We ran DFT (r2SCAN) on trigonal ordered In₀.₅Ga₀.₅P in P3m1, trigonal (remark: without LO-TO splitting) and found that its highest phonon wavenumber at q = 0 (without LO–TO splitting) is 359 cm⁻¹. Experimentally, In0.5Ga0.5P (alloy, F-43m) has a highest zone-centre phonon of 372 cm⁻¹ (infrared transmission).
We ran r²SCAN+D3(BJ) on Mg2GeO4 in P-3m1 (+0.8% uniaxial strain along [11-20]) and found that its theoretical minimum direct band gap is 4.267 eV. In experiments on Mg2GeO4 (spinel, Fd-3m), the optical gap is 5.1 eV (film, spectroscopic ellipsometry).
When rhombohedral Cd₂BiTaO₆ in R3̄, rhombohedral (ε_biax = -3% in the (0001) plane) is calculated with LAK (remark: doubtful), the directionally averaged hole effective mass (harmonic mean) is 0.685 mₑ.
We ran rigid-ion Morse (force field) on alpha-LiAlO₂ in R3̄m, rhombohedral ([0001] axis strained uniaxially by -0.5%) and found that its strain energy per atom is 0.156 meV per atom and its uniaxial stress (+ tensile, − compressive) is -1.262 GPa.